Computed values

At the DFT (r2SCAN) level, Cs2Ni3Se4 in Fmmm shows a volume of 27.1 Å³/atom.
At the DFT (LDA) level, orthorhombic Ba3Ca in #25 shows a volume of 49.2 Å³/atom.
According to DFT (r2SCAN), Cs2BiOF5 in I4mm has a volume of 22.6 Å³/atom.
At the SCAN+rVV10 level, rhombohedral SrNi2Si in #166 shows a volume of 18.0 Å³/atom.
At the hybrid DFT (HSE06) level, NaO in P42/mnm shows a volume of 15.2 Å³/atom. In the lab, NaO (P-62m) shows a volume of 12.40 Å³/atom (diffraction).
According to EAM (force field), tetragonal TiTa2Al4 in #139 has a volume of 18.2 Å³/atom.
According to DFT (r2SCAN), orthorhombic TiRuW2N4 in #25 has a volume of 10.3 Å³/atom.
At the DFT (r2SCAN) level, Na2PbGeCl6 in R3 shows a volume of 28.6 Å³/atom.
According to DFT (r2SCAN), orthorhombic Hf2MoCN2 in #44 has a volume of 11.4 Å³/atom.
According to DFT (r2SCAN), cubic NaAg3HfS4 in #215 has a volume of 25.3 Å³/atom.
At the DFT (r2SCAN) level, triclinic MgGa2Se3Te in #1 (uniaxial strain ε = +0.75% along [010]) shows a volume of 27.4 Å³/atom.
At the DFT (r2SCAN) level, monoclinic CsSbO2 in #15 shows a volume of 24.1 Å³/atom.
According to DFT (r2SCAN), hexagonal CrAl5 in #182 has a volume of 14.3 Å³/atom.
At the DFT (PBEsol) level, cubic Pt3Al in #221 shows a volume of 14.5 Å³/atom.
At the DFT (PBEsol) level, tetragonal AlP in #136 shows a volume of 21.4 Å³/atom.
At the Stillinger-Weber (force field) level, trigonal Zn4STe3 in #156 shows a volume of 26.1 Å³/atom.